{"compound": "CaLaRu4Ge4", "space_group": "P4/mmm", "method": "HSE03", "calculated bandgap energy [eV]": 0.00}
{"compound": "silver oxide", "space_group": "R3̄m", "method": "rev-vdW-DF2", "average volume per atom [Å³/atom]": 14.2, "experimental value": "Ag2O (Pn-3m): volume 17.98 Å³/atom (diffraction)"}
{"compound": "AsHgInSe", "space_group": "R3m", "system": "[11̄00], [112̄0] shear strain component = +3.38%", "method": "PBEsol", "strain energy per atom [meV per atom]": 2.297, "shear component of the stress tensor [GPa]": 0.772}
{"compound": "aluminum sulfide", "space_group": "Cm", "method": "HSE06", "theoretical density [g cm⁻³]": 2.061, "avg. NN distance rNN [angstrom]": 2.212, "a [angstrom]": 16.21, "b-axis length [angstrom]": 3.664, "unit-cell edge length c [angstrom]": 8.992, "β (conventional cell) [°]": 115.0, "experimental value": "Al2S3 (hexagonal, P63mc): density 2.37 g/cm³"}
{"compound": "Li3N", "space_group": "P6/mmm", "system": "-1.2% biaxial strain in the (0001) plane", "method": "PBE0", "calculated bandgap energy [eV]": 2.71, "experimental value": "unstrained Li3N (P6/mmm): band gap 2.2 eV (300 K)"}
{"compound": "Br₄Rb₂S", "space_group": "I4/mmm", "system": "[100], [001] shear strain component = +4.5%", "method": "PBEsol", "strain energy per atom [meV per atom]": 1.477, "shear component of the stress tensor [GPa]": 0.290}
{"compound": "WTa2S4Se2", "space_group": "P-6m2", "system": "-4.5% biaxial strain in the (0001) plane", "method": "r²SCAN-L", "electronic density of states near the Fermi level (within about 0.2 eV) [states/eV per atom]": 0.533}
{"compound": "Ag₄Pb", "space_group": "R3̄m", "method": "r2SCAN", "E_f [eV atom⁻¹]": 0.13}